## RhSnBr₅ (rhodium tin bromide) in P2₁, no. 4
r²SCAN results
calculated band-gap energy: 1.61 eV

## SnGe₉ (tin germanide) in P2₁, no. 4
HSE results
calculated band-gap energy: 0.32 eV
measured: Ge0.9Sn0.1 (alloy, Fd-3m): smallest direct gap = 0.53 eV (film, 59 nm, 82 K, photovoltage spectroscopy)

## AlBe₅HgCuTe₈ in P4̄2m, no. 111
HSE results
calculated band-gap energy: 2.03 eV

## fluorapatite (Ca₅P₃O₁₂F)
HSE results
calculated band-gap energy: 7.48 eV

## W₂Ta₂Sc₃RbO₁₆ in P2/c, no. 13
HSE results
calculated band-gap energy: 4.98 eV

## Ti-Co-Al compound Ti₂CoAl₃ in P4̄m2, no. 115
r²SCAN results
calculated band-gap energy: 0.00 eV

## MnTi₂O₆ (manganese titanium oxide) in Cmmm, no. 65
HSE results
calculated band-gap energy: 1.77 eV

## V₅O₁₂ (vanadium oxide) in Pmmn, no. 59
r²SCAN results
calculated band-gap energy: 0.00 eV

## WLiSbO₆ in P4̄2₁m, no. 113
r²SCAN results
calculated band-gap energy: 2.90 eV

## Al₂GaCsAs₂Te₂ in P4₂/mmc, no. 131
HSE06+D3 results
calculated band-gap energy: 1.64 eV

## ScOI in P6₃/m, no. 176
HSE results
calculated band-gap energy: 3.52 eV

## RbCuS₂H₂ in C2, no. 5
HSE results
calculated band-gap energy: 3.76 eV

## Nb₂Mo₃O₁₄ (niobium molybdenum oxide) in Imm2, no. 44
HSE results
calculated band-gap energy: 2.48 eV

## Mg₄TeSe₂S in Pmm2, no. 25
HSE results
calculated band-gap energy: 2.41 eV

## Cd₂As₂Te in P222₁, no. 17
r²SCAN results
calculated band-gap energy: 1.00 eV

## Tl2Ge5S6 in P21/c
DD-r2SCANH with spin-orbit coupling results
calculated band-gap energy: 1.16 eV

## K2ZnHfSeS3 in Cm
HSE results
calculated band-gap energy: 1.98 eV

## Cu2HgSnSe2S2 in C2
HSE results
calculated band-gap energy: 0.59 eV

## YBa₂LiH₄O₂ in I4/mmm, no. 139
r²SCAN results
calculated band-gap energy: 1.87 eV

## Ba16Hf8S35 in P1
HSE results
calculated band-gap energy: 0.10 eV

## Mg₁₅CaGe₁₆AsN₃₁ in P1, no. 1
HSE results
calculated band-gap energy: 3.19 eV

## MgSiO₃ in P1̄, no. 2
PBE0 results
calculated band-gap energy: 7.12 eV
measured: MgSiO3 (enstatite, Pbca): band gap = 8.8 eV (300 K, normal-incidence specular reflectance)

## La4Ir9Si2 in P-3m1
r2SCAN+rVV10 results
calculated band-gap energy: 0.00 eV

## Zn₂OS in Pna2₁, no. 33
HSEsol results
calculated band-gap energy: 2.87 eV
measured: ZnO0.5S0.5 (alloy): band gap = 2.6 eV (films by pulsed laser deposition and ALD)

## Zn3Be4O7 in Cmc21
DD-RSH-CAM with spin-orbit coupling results
calculated band-gap energy: 6.87 eV

## GaAlTe₂ (gallium aluminum telluride) in Cm, no. 8
QSGW results
calculated band-gap energy: 2.61 eV

## La-Hf-Os compound LaHf₂Os₂ in I4/mmm, no. 139
r²SCAN results
calculated band-gap energy: 0.00 eV

## La₇Ti₈Sb₈O₄₈B in P3, no. 143
HSE results
calculated band-gap energy: 4.33 eV

## Al₂Cd₂LiNaF₁₂ in P312, no. 149
HSE results
calculated band-gap energy: 7.45 eV

## ZnCl₂ (zinc chloride) in P4₂/mnm, no. 136
HSE results
calculated band-gap energy: 4.40 eV

## CsLiO (cesium lithium oxide) in Pnma, no. 62
HSE results
calculated band-gap energy: 3.71 eV

## NdRhO₃ (neodymium rhodium oxide) in Pnma, no. 62
r2SCAN+rVV10 results
remark: 4f levels left out
calculated band-gap energy: 1.07 eV